Simulation summary

crystal & space group & case & observed & theory & remark & result \\
\hline
Ho$_{6}$WO$_{12}$ & R-3, #148 & - & - & G₀W₀@r²SCAN & 4f levels left out & one-shot GW band gap 5.09 eV \\
Al$_{31}$Ge$_{16}$BiS$_{16}$ & P2, #3 & - & - & r²SCANh & - & volume 22.1 Å³/atom \\
Li4Fe3Cr3Sb2O16 & Cm & - & - & r²SCAN & the magnetic order is undecided & maximum magnetic moment on an individual atom 3.83 μ_B; J$_{s}$ 0.00 T; energy of the lowest non-ferromagnetic order relative to the ferromagnetic state -67 meV per magnetic atom \\
TmBiO$_{3}$ & Ibca, #73 & - & - & HSE & 4f levels left out & calculated energy band gap 3.26 eV \\
Y(SH)$_{2}$Cl & P2$_{1}$/m, #11 & - & - & r²SCAN & - & r2SCAN electronic dielectric constant 4.06 \\
MgCu4In & F-43m & (110) surface & - & r²SCAN & - & WF 4.17 eV \\
ordered Hg$_{0.5}$Cd$_{0.5}$O & C2/m, #12 & - & volume 15.04 Å³/atom (diffraction) & r²SCAN+rVV10 & - & volume 15.0 Å³/atom \\
kagome FeSn & P6/mmm, #191 & - & FeSn (hexagonal kagome (alternating Fe3Sn and Sn2 layers), P6/mmm): work function 4.1 eV (film, (0001) face, secondary electron cut-off photoemission) & r²SCAN, for its lowest face & - & surface energy γ 1.02 J m⁻²; work function Φ 4.62 eV \\
Hf2ZrAs & Cmcm & (131) surface & - & r²SCAN & - & WF 3.62 eV \\
Ag$_{6}$SiO$_{4}$(SeO$_{4}$) & I4$_{1}$/amd, #141 & - & - & r²SCAN & - & volume 14.0 Å³/atom \\
Ba8Ag7SnTe8F8 & F222 & (101) surface & - & r²SCAN+rVV10 & - & surface energy 0.54 J m⁻² \\
Ba2SiSe2S2 & P21/m & - & - & r²SCAN & - & calculated energy band gap 3.21 eV \\
Ba2CaUO6 & P21/c & (11-1) surface & - & r²SCAN & - & surface energy 0.92 J m⁻² \\
Cs$_{16}$Ag$_{7}$SrNd$_{8}$Br$_{48}$ & Fm-3m, #225 & - & - & HSEsol & - & heat of formation -1.77 eV per atom \\
Sr$_{3}$Bi$_{2}$Se$_{6}$ & R-3m, #166 & - & - & r²SCAN & - & total magnetic moment per atom 0.00 Bohr magnetons per atom \\
LiNbO3-type MgTiO3 & R3c & - & MgTiO3 (R-3): volume 10.26 Å³/atom (diffraction) & HSE & - & volume 10.1 Å³/atom \\
K$_{3}$Mg$_{2}$F$_{7}$ & I4/mmm, #139 & ion: Ni2+, site: Mg & - & NEVPT2 & - & d–d excitation energy to the ³T_2(F) state of nickel(II) 0.98 eV; ³T1(F) crystal-field transition energy of divalent nickel 1.68 eV; Ni²⁺ ³T_1(P) band position 3.32 eV \\
Ga2SiS & I-42d & neutral S vacancy & - & HSE & - & change in total supercell magnetisation on introducing a vacancy 0.00 μ_B \\
LiB$_{6}$ & Pm-3m, #221 & (110) facet & - & r²SCAN & - & WF 4.85 eV \\
SrCuScS$_{3}$ & Cmcm, #63 & - & band gap 2.24 eV (powder, diffuse reflectance) & DD-RSH-CAM with spin-orbit coupling & - & calculated energy band gap 2.38 eV \\
BaLu$_{2}$Te$_{4}$ & Pnma, #62 & (100) facet & - & r²SCAN+rVV10 & - & electron affinity (semilocal DFT) 3.13 eV; ionisation potential from a semi-local functional 4.12 eV \\
SrMg$_{2}$N$_{2}$ & P-3m1, #164 & - & - & HSE & - & calculated minimum direct energy gap 2.95 eV; calculated band gap including spin-orbit coupling 2.94 eV; mass per unit volume 3.83 g/cm³; decomposition energy ΔE$_{d}$ (compound minus competing phases) -22 meV per atom \\
ZnGeO3 & Pnma & (102) surface & - & r²SCAN & - & surface energy 1.22 J m⁻² \\
8H-ZnS & P6$_{3}$mc, #186 & (11-20) facet & ZnS (phase not stated): ionisation energy 7.5 eV (photothreshold) & r²SCAN+rVV10 & - & ionisation energy 6.37 eV \\
Au(TeO$_{3}$)Cl & P-1, #2 & - & - & r²SCAN+rVV10 & - & hole polaron level above the VBM 0.82 eV; hole self-trapping energy 0.30 eV \\
NaYAu$_{2}$ & Fm-3m, #225 & spin-paired calculation & - & r²SCAN & - & mass per unit volume 9.81 g/cm³; E$_{coh}$ 3.65 eV per atom; density of states at the Fermi level 0.559 per eV per atom \\
TiO(SO$_{4}$) & Pnma, #62 & - & volume 12.95 Å³/atom (298 K, diffraction) & r²SCAN & - & volume 13.7 Å³/atom \\
TaMoN & P4/nmm, #129 & - & - & RPA on RPBE's orbitals, for r²SCAN's lowest face & - & γ$_{RPA}$ 1.78 J m⁻² \\
ZnMo8O10 & I41md & - & - & r²SCAN+rVV10 & - & volume 11.3 Å³/atom \\
DyAgTe$_{2}$ & P-42$_{1}$m, #113 & - & - & HSE & - & volume 29.7 Å³/atom \\
KAgSe & P4/nmm, #129 & V$_\text{Se}^{×}$ & - & r²SCAN with the RPA's correction & - & formation energy of a neutral Se vacancy including the random phase approximation correction 3.03 eV \\
KCdAs & P4/nmm, #129 & - & - & r²SCAN & - & volume 27.6 Å³/atom \\